compound; space group; system; method; remark; result; observed
MgCd2Hg2Se5 (100); I-4m2, no. 119; 6.5 Å thick layer; DFT-HSE06; -; calculated min. direct gap 1.841 eV; -
MgPb2S3; P-3m1, no. 164; -; MS1; -; electron band mass 0.31 m0; -
La8Bi3Te4Se; R-3m, no. 166; W at the Bi position (WBi), 1-in-6 replacement; r2SCAN+SOC; doubtful: it includes the strain energy of another functional's geometry; energy of substitution 5.01 eV; -
TeSe3O8; Pm; -; HSE06+D3; -; median photon energy hν for optical transitions 8.818 eV; -
Ca2PdH4; I4/mmm, no. 139; -; LC-ωPBE; -; "calculated largest energy gap near the Fermi level 3.892 eV; calculated gap between the highest occupied and lowest unoccupied levels 3.892 eV"; -
Cr8Rh; I4/mmm, no. 139; neutral N interstitial defect (N(i)), 27 atoms/cell; AM05; -; density of states N(E) averaged over approximately EF ± 0.4 eV 1.103 states/eV per atom; -
Sc8As3PSe4; R-3m, no. 166; Cl at the Se position (ClSe) (site 1 of 2), 1-in-8 replacement; DFT-r2SCAN; -; energy of substitution 0.61 eV; -
Zr6C5; C2/m, no. 12; neutral C vacancy defect (VC) (site 1 of 3), in the carbon-rich limit, using a cell of 33 atoms; DFT-r2SCAN; -; defect formation enthalpy ΔHf 2.61 eV; -
MgBeSi2As2P2; C2; -; r2SCAN-L; -; electron band mass 0.39 m0; -
Th2S2SeH2; R-3m; -; rVV10; -; "C33 47.73 GPa; C44 11.92 GPa; VRH Poisson's ratio 0.272"; -
Fe4Pt3Ni; P4/mmm, no. 123; -; DFT-r2SCAN; without LO-TO splitting; highest Γ-point phonon frequency 265 cm⁻¹; -
Zn5Cd3Te8; P1; -; DFT-r2SCAN; -; calculated energy band gap 1.51 eV; -
TiTaWAl; F-43m; Zr substituting for Ti, 1 in 8; DFT-r2SCAN; -; energy of substitution 0.48 eV; -
GaAl3As4; R3m, no. 160; neutral Ga on the Al site (GaAl) (site 1 of 3), -2% biaxial strain in the (0001) plane (cubic {111}), 32-atom supercell, referenced to the pure elements; DFT-PBEsol; -; defect formation enthalpy ΔHf 0.25 eV; -
Zr2Pd9Zn; P4/mmm; Fe substituting for Pd (site 4 of 4), 1 in 36; DFT-r2SCAN; -; energy of substitution 0.70 eV; -
KCuHfS3; Cmcm, no. 63; Sb at the Hf position (SbHf), 1-in-6 replacement; DFT-HSE06; -; "calculated largest energy gap near the Fermi level 1.432 eV; calculated gap between the highest occupied and lowest unoccupied levels 0.000 eV"; undoped KCuHfS3 (Cmcm): band gap = 1.7 eV (powder, diffuse reflectance)